| compound | symmetry | system | theory | average volume per atom [Å3/atom] | experiment |
|---|---|---|---|---|---|
| rhombohedral LuSiO | R-3m, No. 166 | - | WC | 16.0 | - |
| monoclinic Ni<sub>8</sub>Sb<sub>2</sub>P | C2/m, No. 12 | - | PET-OMat-S (machine-learned potential) | 12.8 | - |
| cubic Pb<sub>3</sub>GeO | Pm-3m, No. 221 | - | MACE-MPA-0 (machine-learned potential) | 25.2 | - |
| hexagonal VCrGaC | P6<sub>3</sub>mc, No. 186 | - | DFT-LDA | 10.9 | - |
| rhombohedral Bi<sub>2</sub>Sb<sub>2</sub>Se<sub>3</sub>Te<sub>3</sub> | R-3m, No. 166 | R-3m order with 0% unlike pairs | rev-vdW-DF2 | 30.7 | - |
| Ti2WB2 | P4/mbm | - | r2SCAN meta-GGA | 11.5 | - |
| V5Pd | P4/mmm | - | DFT (PBEsol) | 13.3 | - |
| monoclinic HfZrTaSe<sub>6</sub> | Cm, No. 8 | - | r²SCAN+D3(BJ) | 24.1 | - |
| Mg2IrZnO6 | R3 | - | MACE-MPA-0 (machine-learned potential) | 11.0 | - |
| Rb2K2AgAuP2 | Pm | -0.75% biaxial strain in the (010) plane | MACE-MPA-0 (machine-learned potential) | 30.0 | - |
| tetragonal Al<sub>2</sub>S<sub>3</sub> | I4<sub>1</sub>md, No. 109 | - | DFT (PBEsol) | 23.6 | - |
| Ag2IrCl6 | R-3 | - | BEEF-vdW | 25.5 | - |
| orthorhombic AuCuS | Cmcm, No. 63 | - | DFT (PBEsol) | 17.9 | - |
| hexagonal BaGe<sub>2</sub> | P6/mmm, No. 191 | - | DFT (PBEsol) | 27.2 | BaGe2 (I41/amd): volume = 27.76 Å³/atom (diffraction) |
| LiYBr4 | P2/m | +1% uniaxial strain along [010] | rev-vdW-DF2 | 29.5 | - |
| double perovskite NaLa<sub>2</sub>TaO<sub>6</sub> | - | +2.4% biaxial strain in the (100) plane | r2SCAN meta-GGA | 14.3 | - |